Within vdW-DF, BaAlSiH in P3m1 (-2.4% uniaxial strain along [0001]) is found to have a calculated Eg of 0.73 eV. Within PET-OMat-S (machine-learned potential), rock-salt NbC ((111) in-plane biaxial strain of -0.8%) is found to have a strain energy of 2.188 meV atom⁻¹ and an avg. in-plane stress (+ = tension) of -3.765 GPa. chalcopyrite ZnSnAs2 was studied in PET-OMAD-S (machine-learned potential), where its compression modulus equals 58 GPa. normal spinel MgAl2O4 ((001) in-plane biaxial strain of -1.5%) was studied in rigid-ion Morse (force field), where its strain energy equals 2.832 meV atom⁻¹ and its avg. in-plane stress (+ = tension) equals -3.294 GPa. Within DFT-PBEsol, body-centered cubic Na is found to have a stiffness matrix element C44 of 6.26 GPa and a polycrystalline Poisson's ratio ν (Hill average) of 0.343. Experiment gives Na (Im-3m) a C44 of 4.2 GPa (bcc) and a Poisson's ratio of 0.361 (Voigt-Reuss-Hill average of measured elastic constants). fcc Pt (-2.4% strain applied along the [110] axis) was studied in DFT-PBE, where its electronic density of states near the Fermi level (within about 0.2 eV) equals 1.735 states/eV per atom, its ⟨vF⟩ equals 4.384 10⁵ m/s, its intraband plasma frequency ωp (isotropic average) equals 8.967 eV and its directionally averaged resistivity–mean free path product equals 3.517 10⁻¹⁶ Ω m². Measurements on unstrained Pt (Fm-3m) find a plasma energy of 6.6 eV (300 K, infrared Drude fit). Within PET-MAD-S 1.6 (machine-learned potential), GaAl2P2As in P3m1, No. 156 is found to have an isotropic average of the lattice thermal conductivity tensor at 300 K of 41.61 W/m·K, a basal-plane (⊥ c) lattice thermal conductivity at T = 300 K of 48.86 W/m·K, a c-axis κ_lat at 300 K of 27.13 W/m·K and an average κL at 300 K (isotopically pure) of 42.16 W/m·K. LiNbO2 in P6_3/mmc, No. 194 ((0001) in-plane biaxial strain of +1.5%) was studied in DFT (LDA), where its strain energy equals 7.042 meV atom⁻¹ and its avg. in-plane stress (+ = tension) equals 8.281 GPa.